Simulation summary

Within revPBE+D3, ZrMo₂ Laves phase is found to have an average volume per atom of 17.6 Å³/atom. As measured, it has a volume of 18.36 Å³/atom (diffraction).
CrS [C2/c] was studied in DFT (PBE), where its average volume per atom equals 15.2 Å³/atom. Experiment gives CrS (P63/mmc) a volume of 14.81 Å³/atom (diffraction).
TlAsSe₂ [P2₁/c] was studied in rev-vdW-DF2, where its average volume per atom equals 27.7 Å³/atom. As measured, TlAsSe2 (P21/c) has a volume of 27.29 Å³/atom (293 K, diffraction).
Within vdW-DF3-opt2, spinel CuRh2S4 [Fd-3m] is found to have an average volume per atom of 16.8 Å³/atom. When it is measured, the volume is 16.76 Å³/atom (diffraction).
Within MACE-MPA-0 (a learned potential that was trained on PBE), at its own relaxed structure and not DFT's, antifluorite lithium oxide is found to have an average volume per atom of 8.4 Å³/atom. Experiment gives it a volume of 8.23 Å³/atom (diffraction).
Within r2SCAN0, L12 Pd3Sn [Pm-3m] is found to have an average volume per atom of 15.7 Å³/atom. In the lab, it shows a volume of 15.71 Å³/atom (diffraction).
chromite (FeCr₂O₄) was studied in BEEF-vdW, where its average volume per atom equals 10.8 Å³/atom. Measurements on it find a volume of 10.50 Å³/atom (diffraction).
Within rev-vdW-DF2, wolframite-type magnesium tungstate is found to have an average volume per atom of 11.1 Å³/atom. As measured, it has a volume of 11.00 Å³/atom (diffraction).